Crystal; Symmetry; Case; Theory; Remark; Result; expt.
In3GaPSbAs2; Pm; -; r2SCAN meta-GGA; doubtful: so small a gap may close between the k-points; calculated band gap 0.02 eV; -
LaYAl₂O₆; R32, no. 155; -; HSE06@PBE; -; "calculated widest DOS gap near the Fermi level EF 6.678 eV; calculated E_LUMO − E_HOMO 6.678 eV"; -
cubic sodium tetraselenoantimonate; -; As-on-Se substitution (As_Se), 1 of 16 replaced; PBE+D3(BJ); -; "total magnetization of the cell 1 μB; largest local spin magnetic moment μ_spin 0.701 μB"; -
PdCuGe4; R-3m; -; GGA-PBE; -; volume 18.1 Å3/atom; -
InGaAlSb3; Imm2; (100) surface, 6.7 Å film; GGA-PBE; doubtful; work function Φ 4.64 eV; -
Ga₄NAs₂Sb; Pmm2, no. 25; Pb-on-Ga substitution (Pb_Ga) (next to 2 N), 1 of 16 replaced; GGA-PBEsol; -; substitutional energy 0.17 eV; -
GaAl3O6; R3; Pb substituting for Al (site 2 of 3), 1 in 12; PBEsol+D3(BJ); -; "total magnetization of the cell 0.952 μB; largest local spin magnetic moment μ_spin 0.236 μB"; -
AlGaH6; Imma; -; PBE+D3; -; calculated band gap 1.15 eV; -
SiGeC₂; P4̄m2, no. 115; -; HSE06@PBE; -; calculated band gap 2.31 eV; -
zircon-type ScPO4; I41/amd; As substituting for P, 1 in 6; HSEsol; -; "calculated widest DOS gap near the Fermi level EF 5.997 eV; calculated E_LUMO − E_HOMO 5.997 eV"; undoped ScPO4 (I41/amd): optical gap = 7.5 eV (powder, exciton peak in VUV luminescence excitation spectrum)
ThRu₃B₂; P6/mmm, no. 191; neutral antisite Ru on the B sublattice (Ru_B), 36-atom supercell, elemental reference states; r2SCAN+D3(BJ)-ATM; doubtful: it includes the strain energy of another functional's geometry; defect formation energy 4.05 eV; -
barium nickel tetrafluoride; Cmc2₁, no. 36; -; GGA-PBE; -; net magnetization 0.33 μB/atom; -
sodium tantalum oxide; R3c, no. 161; -; CHGNet 0.3.0 (machine-learned potential); -; volume 12.2 Å3/atom; NaTaO3 (Pnma): volume = 12.54 Å³/atom (diffraction)
PbCdSe2; R-3m; -; GLLB-SC; -; directional harmonic mean hole mass ⟨1/mh*⟩⁻¹ 0.464 m_e; -
aluminium nitride; Fm3̄m, no. 225; (001) face, film thickness 10.1 Å; HSE06 hybrid DFT; -; calculated band gap 4.32 eV; bulk AlN (P63mc): band gap = 6.0 eV (direct)
Co; Fm-3m; (001) surface, 8.8 Å film; MACE-MPA-0 (machine-learned potential); -; γ_surf 2.63 J m⁻²; Co (Fm-3m): mean surface energy = 1.95 J/m² (solid at melting point)